First-principles data

LiNbO3 [P4mm] by DFT-PBEsol → volume 12.4 Å³ per atom [experiment: LiNbO3 (R3c): volume = 10.62 Å³/atom (293 K, diffraction)]
V5S4 [I4/m, tetragonal] by DFT-PBEsol → lowest optical phonon at the zone centre (negative if imaginary) 189.8 cm⁻¹
InCrO2 [R-3m, rhombohedral], +1.5% biaxial strain in the (11-20) plane, other dimensions held by DFT-PBEsol → lowest optical phonon at the zone centre (negative if imaginary) 60.70 cm⁻¹
CoAgInSe3 [Cm, monoclinic] by optB86b-vdW (remark: not the ground state; doubtful: it includes the strain energy of another functional's geometry) → energy of formation -0.16 eV per atom
TiGeO4 [I-4m2], 1 + 1 superlattice by DFT-r2SCAN → highest zone-centre vibration of the computed cell 765.3 cm⁻¹
La2Ir2Au [Immm, orthorhombic] by SCAN (remark: doubtful: it includes the strain energy of another functional's geometry) → energy of formation -0.81 eV per atom
WTaCu2 [P-6m2, hexagonal] by DFT-HSE06 (remark: without LO-TO splitting) → top optical phonon 211 cm⁻¹
PdAuIn2 [P-3m1, trigonal] by DFT-HSE06 → energy of formation -0.43 eV per atom
Rh6ZnAgGa4 [I4/mmm] by optB86b-vdW (remark: doubtful: it includes the strain energy of another functional's geometry) → energy of mixing from Rh3ZnGa2 and Rh3AgGa2 in the P4/mmm structure 13.21 meV/atom
Au2SiSe3 [Imm2] by DFT (LDA) → volume 23.6 Å³ per atom
L21 TiFe2Ga by r2SCAN+SOC (remark: doubtful) → computed band gap 0.00 eV
LiBiOSe [P4/nmm, tetragonal] by r2SCAN+D3(BJ) → computed smallest direct gap 1.802 eV
In3AlS6 [Cm, monoclinic], at 6 GPa by PET-OMat-S+D3(BJ) (machine-learned potential) → lowest optical phonon at the zone centre (negative if imaginary) 26.29 cm⁻¹
Sc6Al2CO [Fm-3m, cubic] by SCAN → density of states within about 0.2 eV of the Fermi level 0.480 states/eV per atom
Ta2W2Ag [I4/mmm, tetragonal] by optB86b-vdW → volume 17.0 Å³ per atom
Zn2AlBiO6 [R3, rhombohedral], -3% biaxial strain in the (11-20) plane by DFT-PBEsol → lowest optical phonon at the zone centre (negative if imaginary) 125.4 cm⁻¹